DFT results

According to r2SCAN+U, SrCuF4 in I4/mcm has a calculated band gap of 3.72 eV.
According to r²SCAN, monoclinic Ga₅As₃Te₃ in No. 8 has a calculated band gap of 0.52 eV.
At the HSE06 level, trigonal Co₂BiO₆ in No. 162 shows a calculated band gap of 0.71 eV.
At the HSE06 level, hexagonal Nb₃Ba₅O₁₃ in No. 176 shows a calculated band gap of 3.49 eV.
According to DD-r2SCANH with spin-orbit coupling, MgHgS2 in P-4m2 has a calculated band gap of 2.51 eV.
At the HSE06 level, monoclinic Cr₂MnK₂S₆ in No. 8 shows a calculated band gap of 1.27 eV.
According to G0W0 with spin-orbit coupling, monoclinic Ag₂SiS₃ in No. 14 has a calculated band gap of 2.63 eV.
In experiments on Ti2Sr3O7 (I4/mmm), the band gap is 3.44 eV (powder, 295 K, diffuse reflectance). According to HSE06, Ruddlesden–Popper Ti₂Sr₃O₇ has a calculated band gap of 3.46 eV.
According to HSE06, tetragonal InScS₃ in No. 141 has a calculated band gap of 2.42 eV.
According to G0W0 with spin-orbit coupling, monoclinic Ta₃YO₉ in No. 11 has a calculated band gap of 5.21 eV.
According to HSEsol, orthorhombic WBi₂O₆ in No. 41 has a calculated band gap of 3.21 eV.
When TiO2 (Pbcn) is measured, the band gap is 3.18 eV (powder, nanostructure, valence-loss EELS and UV-VIS diffuse reflectance). At the r²SCAN level, TiO₂-II shows a calculated band gap of 3.04 eV.
According to HSE06, triclinic AsTeS₂ in No. 1 has a calculated band gap of 1.51 eV.
As measured, Sn2BaS5 (orthorhombic) has a band gap of 2.35 eV (single crystal, approximate value). At the HSE06 level, orthorhombic Sn₂BaS₅ in No. 56 shows a calculated band gap of 2.52 eV.
According to HSE06, monoclinic BeTl₂Cl₄ in No. 11 has a calculated band gap of 4.57 eV.
According to DD-RSH-CAM with spin-orbit coupling, hexagonal Y₆Sr₂BaO₁₂ in No. 174 has a calculated band gap of 5.74 eV.
According to DD-r2SCANH with spin-orbit coupling, hexagonal YHS in No. 187 has a calculated band gap of 2.91 eV.
According to HSE06, monoclinic GaPrTe₂ in No. 11 (remark: 4f levels left out) has a calculated band gap of 1.30 eV.
When GaInS3 (P61) is measured, the band gap is 2.73 eV (imaging spectroscopic ellipsometry). According to HSE06, hexagonal GaInS₃ in No. 169 has a calculated band gap of 3.20 eV.
At the HSE06 level, Al17O21N3 in P1 shows a calculated band gap of 5.91 eV.
At the HSE06 level, monoclinic CaSnAs₂O₈ in No. 15 shows a calculated band gap of 4.31 eV.
According to G0W0 with spin-orbit coupling, Sc2Sn2O7 in P21/c has a calculated band gap of 4.80 eV.
At the HSE06 level, tetragonal La₂SbN in No. 129 (remark: without spin-orbit coupling) shows a calculated band gap of 0.13 eV.
At the HSE06 level, monoclinic C₆Te₂F₁₂ in No. 14 shows a calculated band gap of 2.99 eV.
At the DD-RSH-CAM with spin-orbit coupling level, trigonal InGeO₃ in No. 162 shows a calculated band gap of 4.51 eV.
According to HSE06, Zn3BeTe4 in P-43m has a calculated band gap of 2.77 eV.
According to r2SCAN+rVV10, rhombohedral Ga₄HgAs₄S in No. 160 has a calculated band gap of 0.70 eV.
According to HSE06, tetragonal CdLi₂GeTe₄ in No. 121 has a calculated band gap of 1.53 eV.
At the r²SCAN level, tetragonal AlInAg₂Te₄ in No. 82 shows a calculated band gap of 1.07 eV.
According to HSE06, BaGa4O7 in C2/c has a calculated band gap of 4.25 eV.
At the HSE06 level, monoclinic BeSr₂O₃ in No. 15 shows a calculated band gap of 5.20 eV.
According to r2SCAN+U, trigonal Cr₂MnO₈ in No. 147 has a calculated band gap of 1.73 eV.